Crystal, Space group, Case, experiment, Method, Remark, Result
1T-niobium ditelluride, -, at a pressure of 2 GPa, NbTe2 (P-3m1): a = 3.66 Å (nanostructure); NbTe2 (hexagonal) at ambient pressure: density 7.62 g/cm³, r2SCAN+D3(BJ), -, lattice constant a 3.654 Å; lattice constant c 6.632 Å; calculated density 7.539 g/cm^3; mean nearest-neighbor separation 2.782 Å; smallest first-neighbour distance of tellurium 2.782 Å; longest Te–X distance (X = first-shell neighbor) 2.782 Å
MoS4Zr, No. 59, "ε_[100] = +2.4%, uniaxial", -, r2SCAN+D3(BJ), -, lattice constant a 3.419 Å; unit cell dimension b 12.02 Å; lattice constant c 5.863 Å; calculated density 4.349 g/cm^3; mean nearest-neighbor separation 2.454 Å; smallest first-neighbour distance of molybdenum 2.437 Å
MgSc2Zr, No. 123, -, -, r2SCAN, -, lattice constant a 3.279 Å; lattice constant c 8.853 Å; calculated density 3.585 g/cm^3; mean nearest-neighbor separation 3.195 Å
alpha-Bi2SeO5, Aem2, -, "a = 11.425, b = 16.244, c = 5.487 Å (293 K, diffraction, on the paper's own axes)", r2SCAN+D3(BJ), -, lattice constant a 11.36 Å; unit cell dimension b 16.27 Å; lattice constant c 5.480 Å; calculated density 7.567 g/cm^3; mean nearest-neighbor separation 1.928 Å
rock-salt SnAs, Fm-3m, at 3 GPa, "SnAs (cubic, Fm-3m) at ambient pressure: a = 5.692 Å", PBEsol, -, lattice constant a 5.644 Å; calculated density 7.152 g/cm^3; mean nearest-neighbor separation 2.822 Å; smallest first-neighbour distance of arsenic 2.822 Å; longest As–X distance (X = first-shell neighbor) 2.822 Å; volume change -3.685 %
In4O8Si, No. 12, -, -, r2SCAN, doubtful: two programs disagree under PBEsol, lattice constant a 13.22 Å
AlAuMoTi, No. 47, -, -, r2SCAN, -, lattice constant a 3.429 Å; unit cell dimension b 4.102 Å; lattice constant c 4.428 Å; calculated density 9.805 g/cm^3; mean nearest-neighbor separation 2.673 Å
SrPdCuGe2, I-4m2, -, -, r2SCAN, -, lattice constant a 4.336 Å; lattice constant c 10.22 Å; calculated density 6.962 g/cm^3; mean nearest-neighbor separation 2.669 Å; smallest first-neighbour distance of copper 2.503 Å; longest Cu–X distance (X = first-shell neighbor) 2.503 Å